{"compound": "orthorhombic CaSn2F11", "space_group": "Ibam, no. 72", "method": "hybrid DFT (HSE06)", "calculated band gap [eV]": 4.48}
{"compound": "hexagonal Hf6Sn2P", "space_group": "P-62m, no. 189", "method": "DFT (r2SCAN)", "calculated band gap [eV]": 0.00}
{"compound": "orthorhombic Sr3CaS4", "space_group": "Cmmm, no. 65", "method": "hybrid DFT (HSE06)", "calculated band gap [eV]": 3.41}
{"compound": "ScPuSe2", "space_group": "R-3m", "method": "DFT (r2SCAN)", "calculated band gap [eV]": 0.00}
{"compound": "CsAg2SbSe4", "space_group": "I222", "method": "hybrid DFT (HSE06)", "calculated band gap [eV]": 1.32}
{"compound": "Zr2WO4(PO4)2", "space_group": "Pbcn", "method": "hybrid DFT (HSE06)", "calculated band gap [eV]": 5.29}
{"compound": "rhombohedral EuGdSe2", "space_group": "R-3m, no. 166", "method": "hybrid DFT (HSE06)", "calculated band gap [eV]": 0.00}
{"compound": "NbO2", "space_group": "P2/c", "measured": "NbO2 (I41/a): band gap 0.88 eV", "method": "hybrid DFT (HSE06)", "calculated band gap [eV]": 0.00}
{"compound": "orthorhombic Sc6PS4", "space_group": "Cmcm, no. 63", "method": "hybrid DFT (HSE06)", "calculated band gap [eV]": 0.00}
{"compound": "rhombohedral K2Pt3PuO12", "space_group": "R-3m, no. 166", "method": "DFT (r2SCAN)", "calculated band gap [eV]": 0.00}
{"compound": "BaSbO2Cl", "space_group": "Cmcm", "method": "GW (G0W0 from r2SCAN)", "calculated band gap [eV]": 4.85}
{"compound": "orthorhombic Ca2BN2Cl", "space_group": "Pnma, no. 62", "measured": "band gap 3.99 eV (powder, diffuse reflectance)", "method": "hybrid DFT (HSE06)", "calculated band gap [eV]": 4.56}